Calculated properties

## olivine Cd2GeO4
DFT-PBEsol results
lattice constant a: 11.179 Å
cell parameter along the b axis: 6.572 Å
c-axis length: 5.213 Å
experiment: a = 11.12, b = 6.57, c = 5.19 Å (diffraction, on the paper's own axes)

## orthorhombic Ba2InSbSe5 (Cmc2_1)
vdW-DF2 results
lattice constant a: 4.466 Å
cell parameter along the b axis: 19.860 Å
c-axis length: 13.646 Å
experiment: a = 4.305, b = 18.968, c = 13.034 Å (153 K, X-ray diffraction, on the paper's own axes)